Computed values

[r2SCAN+D3(BJ)] 1T-PdSe2: cell parameter a = 3.747 Å, unit cell dimension c = 4.868 Å, crystal density = 7.415 g cm⁻³, mean nearest-neighbour distance = 2.521 Å [measured: PdSe2 (distorted pyrite-type orthorhombic, Pbca): density = 6.77 g/cm³]
[r2SCAN] KCaBiI6 (P312), +0.8% biaxial strain in the (0001) plane: cell parameter a = 8.045 Å, unit cell dimension c = 7.571 Å, crystal density = 4.108 g cm⁻³, mean nearest-neighbour distance = 3.159 Å, d_min(Bi–first shell) = 3.104 Å, longest Bi–X distance (X = first-shell neighbor) = 3.104 Å
[r2SCAN] RbKAgAs (P21/m): cell parameter a = 6.352 Å, b-axis lattice constant = 6.092 Å, unit cell dimension c = 6.690 Å, crystal density = 4.068 g cm⁻³, mean nearest-neighbour distance = 3.002 Å, angle β between the conventional lattice vectors a and c = 104.3 °
[r2SCAN] pyrochlore Lu2V2O7: cell parameter a = 9.899 Å, crystal density = 7.722 g cm⁻³, mean nearest-neighbour distance = 1.987 Å, d_min(Lu–first shell) = 2.143 Å, longest Lu–X distance (X = first-shell neighbor) = 2.143 Å [measured: a = 9.937 Å (powder XRD)]
[r2SCAN] CsRbGeBr4 (I4mm), under biaxial strain of -2% in the (110) plane: cell parameter a = 5.476 Å, unit cell dimension c = 17.32 Å, crystal density = 3.907 g cm⁻³, mean nearest-neighbour distance = 2.950 Å, d_min(Br–first shell) = 2.706 Å, longest Br–X distance (X = first-shell neighbor) = 2.893 Å
[r2SCAN] Sc2AlN3 (P-3m1): cell parameter a = 3.091 Å, unit cell dimension c = 7.532 Å, crystal density = 4.233 g cm⁻³, mean nearest-neighbour distance = 2.165 Å, d_min(N–first shell) = 2.109 Å, longest N–X distance (X = first-shell neighbor) = 2.221 Å
[r2SCAN] AlBAsSb (Pmm2), uniaxial strain ε = +1.5% along [001]: cell parameter a = 3.792 Å, b-axis lattice constant = 3.840 Å, unit cell dimension c = 5.750 Å, crystal density = 4.651 g cm⁻³, mean nearest-neighbour distance = 2.302 Å, d_min(B–first shell) = 2.225 Å
[r2SCAN] Sc3S2 (R-3m): cell parameter a = 3.593 Å, unit cell dimension c = 26.30 Å, crystal density = 3.373 g cm⁻³, mean nearest-neighbour distance = 2.587 Å, d_min(S–first shell) = 2.583 Å, longest S–X distance (X = first-shell neighbor) = 2.594 Å
[PBEsol] MnTe (Cmc21), under biaxial strain of +2.4% in the (100) plane: cell parameter a = 4.260 Å, b-axis lattice constant = 7.549 Å, unit cell dimension c = 7.357 Å, crystal density = 5.124 g cm⁻³, mean nearest-neighbour distance = 2.672 Å, d_min(Te–first shell) = 2.672 Å [measured: unstrained MnTe (α, NiAs type, P63/mmc): density = 6.14 g/cm³ (from older lattice constants, X-ray lattice constants)]
[HSE06+D3] In3AlS6 (Cm), at 6 GPa: cell parameter a = 6.392 Å, b-axis lattice constant = 3.689 Å, unit cell dimension c = 17.14 Å, crystal density = 4.668 g cm⁻³, d_min(S–first shell) = 2.153 Å, volumetric strain = -11.96 %
[r2SCAN] InGaAl2N4 (P-42m), under biaxial strain of +1% in the (001) plane: cell parameter a = 4.604 Å, unit cell dimension c = 4.505 Å, crystal density = 5.122 g cm⁻³, mean nearest-neighbour distance = 1.950 Å, d_min(In–first shell) = 2.120 Å, longest In–X distance (X = first-shell neighbor) = 2.120 Å
[r2SCAN] Hf5BN4 (I4/m), at 6 gigapascals: cell parameter a = 7.207 Å, unit cell dimension c = 4.532 Å, crystal density = 13.54 g cm⁻³, mean nearest-neighbour distance = 2.253 Å, d_min(N–first shell) = 2.250 Å, longest N–X distance (X = first-shell neighbor) = 2.296 Å
[r2SCAN] foordite (SnNb2O6), under biaxial strain of -4.5% in the (001) plane: cell parameter a = 16.40 Å, b-axis lattice constant = 4.671 Å, unit cell dimension c = 5.807 Å, crystal density = 5.983 g cm⁻³, mean nearest-neighbour distance = 1.892 Å, d_min(Sn–first shell) = 2.123 Å [measured: SnNb2O6 (C2/c): a = 17.12 Å (film, 20 nm, X-ray diffraction, on the paper's own axes)]
[r2SCAN] TaNb3As2P2 (Cm), under biaxial strain of -3.6% in the (001) plane: cell parameter a = 11.65 Å, b-axis lattice constant = 3.265 Å, unit cell dimension c = 7.002 Å, crystal density = 8.695 g cm⁻³, mean nearest-neighbour distance = 2.517 Å, d_min(Nb–first shell) = 2.487 Å
[HSE06] Hf2TiSiC4 (P3m1): cell parameter a = 3.406 Å, unit cell dimension c = 10.97 Å, crystal density = 7.244 g cm⁻³, mean nearest-neighbour distance = 2.019 Å, d_min(C–first shell) = 1.904 Å, longest C–X distance (X = first-shell neighbor) = 2.215 Å
[r2SCAN] SnGe (P-6m2), uniaxial strain ε = -2% along [0001]: cell parameter a = 4.329 Å, unit cell dimension c = 6.995 Å, crystal density = 5.599 g cm⁻³, mean nearest-neighbour distance = 2.551 Å, d_min(Sn–first shell) = 2.644 Å, longest Sn–X distance (X = first-shell neighbor) = 2.810 Å
[HSE06] WO3 (Pbcn), at 9 gigapascals: cell parameter a = 7.161 Å, b-axis lattice constant = 7.477 Å, unit cell dimension c = 7.249 Å, crystal density = 7.935 g cm⁻³, volumetric strain = -12.13 % [measured: WO3 (orthorhombic, Pbcn) at ambient pressure: density = 7160 kg/m³ (298 K)]
[r2SCAN] Sn2Ge3 (R-3m): cell parameter a = 4.270 Å, unit cell dimension c = 52.62 Å, crystal density = 5.460 g cm⁻³, mean nearest-neighbour distance = 2.553 Å
[PBEsol] Nb2MoPt (Immm): cell parameter a = 4.517 Å, b-axis lattice constant = 4.519 Å, unit cell dimension c = 6.410 Å, crystal density = 12.10 g cm⁻³, mean nearest-neighbour distance = 2.769 Å, average bond length from Mo to its 8 closest atoms = 2.770 Å
[r2SCAN] Ca4AsP11 (P1), under biaxial strain of +1% in the (100) plane: cell parameter a = 5.877 Å, b-axis lattice constant = 7.890 Å, unit cell dimension c = 8.429 Å, crystal density = 2.626 g cm⁻³, mean nearest-neighbour distance = 2.383 Å, d_min(Ca–first shell) = 2.904 Å
[r2SCAN] CsAgPbF6 (P312): cell parameter a = 6.154 Å, unit cell dimension c = 6.184 Å, crystal density = 4.602 g cm⁻³, mean nearest-neighbour distance = 2.227 Å
[r2SCAN] Ag3NbS2TeSe (Cm), +2% biaxial strain in the (001) plane: cell parameter a = 8.582 Å, b-axis lattice constant = 9.218 Å, unit cell dimension c = 6.118 Å, crystal density = 4.722 g cm⁻³, mean nearest-neighbour distance = 2.478 Å, d_min(Te–first shell) = 2.733 Å
[r2SCAN] GeSn2 (P3m1), uniaxial strain ε = +3% along [0001]: cell parameter a = 4.419 Å, unit cell dimension c = 22.50 Å, crystal density = 5.413 g cm⁻³, mean nearest-neighbour distance = 2.706 Å, d_min(Sn–first shell) = 2.691 Å, longest Sn–X distance (X = first-shell neighbor) = 2.889 Å
[PBEsol] Bi2TlO4F (C2/m): cell parameter a = 10.77 Å, b-axis lattice constant = 3.475 Å, unit cell dimension c = 6.752 Å, crystal density = 10.13 g cm⁻³, mean nearest-neighbour distance = 2.315 Å, angle β between the conventional lattice vectors a and c = 113.8 °